compound  symmetry  case  functional  remark  top zone-centre optical mode [cm-1]  expt.
SbTe₂  C2/m, no. 12  -  LDA  without LO-TO splitting  158  -
O₃Sn₂  C2/m, no. 12  (001)-plane biaxial strain: -1%  rVV10  without LO-TO splitting  615  -
WPdSi2  P4/mmm  -  SG4  without LO-TO splitting  347  -
CsCl-type CsH  Pm3̄m, no. 221  -  GGA-PBEsol  without LO-TO splitting  364  -
Pb₂SSnTe₂  P3m1, no. 156  (0001)-plane biaxial strain: -1.6%  GGA-PBEsol  without LO-TO splitting  180  -
CdLiO₂Rb  P3m1, no. 156  -  MACE-MPA-0 (machine-learned potential)  without LO-TO splitting  467  -
O₂Si  Ibam, no. 72  -  HISS  without LO-TO splitting  1248  O2Si (P42/mnm): highest zone-centre phonon 966.2 cm⁻¹ (Raman)
CaKO₄RbSn  P2/m, no. 10  (001)-plane biaxial strain: +1.5%  r²SCAN  without LO-TO splitting  523  -
OSr  P6₃mc, no. 186  -  r2SCAN+D3(BJ)-ATM  without LO-TO splitting  453  OSr (Fm-3m): highest zone-centre phonon 224 cm⁻¹
MoPt  P-6m2  on the lattice of MoRu  PET-MAD-S 1.6 (machine-learned potential)  without LO-TO splitting  266  -
BeSTe₂Zn₂  P6₃mc, no. 186  -  PET-OMat-S+D3(BJ) (machine-learned potential)  without LO-TO splitting  584  -
CuIn₅Y  P4/mmm, no. 123  -  HSE06  without LO-TO splitting  169  -
O₆Pt₂Ti  P3̄1m, no. 162  -  r²SCAN  without LO-TO splitting  726  -
CuPt-ordered AlInP₂  R3m, no. 160  (0001)-plane biaxial strain: -1%  GFN1-xTB (tight binding)  without LO-TO splitting  376  -
CsPRb₂  Fm3̄m, no. 225  -  GGA-PBEsol  without LO-TO splitting  107  -
Al5N2PAs2  R3m  -  r²SCAN  without LO-TO splitting  724  -
HfO₆Sn₂  P3̄1m, no. 162  [0001] axis strained uniaxially by +2.4%  LC-ωPBE  without LO-TO splitting  751  -
HfO₈Ru₂Ti  Cmm2, no. 35  -  PET-OMAD-S (machine-learned potential)  without LO-TO splitting  724  -
hexagonal LiO  P63/mmc  +1.6% biaxial strain in the (0001) plane  GGA-PBEsol  without LO-TO splitting  827  unstrained LiO (P63/mmc): highest zone-centre phonon 790 cm⁻¹ (powder, Raman)
CuNi₂Sn  I4/mmm, no. 139  -  LDA  without LO-TO splitting  250  -
NbV2  Fd-3m  -  optB88-vdW  without LO-TO splitting  346  -
HgSSeZn  P3m1, no. 156  (0001)-plane biaxial strain: +2%  GGA-PBEsol  without LO-TO splitting  266  -
PbS₂Sn  Amm2, no. 38  -  rVV10  without LO-TO splitting  239  -
Sn3InO  Pm-3m  -  GGA-PBEsol  without LO-TO splitting  91  -
BaZn₃  P4/mmm, no. 123  -  GGA-PBEsol  without LO-TO splitting  157  -
Al₃NbRh₂  P4/mmm, no. 123  -  PET-MAD-S 1.6 (machine-learned potential)  without LO-TO splitting  385  -
InAl4P5  R3m  -  Hartree-Fock  without LO-TO splitting  508  -
Co₂PtTi  P4/mmm, no. 123  (001)-plane biaxial strain: -0.75%  r²SCAN  doubtful; without LO-TO splitting  263  -
BiLaO₃  R3̄, no. 148  -  GGA-PBEsol  without LO-TO splitting  540  -
LaZr2Ni  P4/mmm  -  PET-OMat-S (machine-learned potential)  without LO-TO splitting  153  -
Cs₂IKO  P4/mmm, no. 123  -  GGA-PBEsol  without LO-TO splitting  197  -
Ga₂Mg₂Se₃Te₂  P3̄m1, no. 164  -  rev-vdW-DF2  without LO-TO splitting  303  -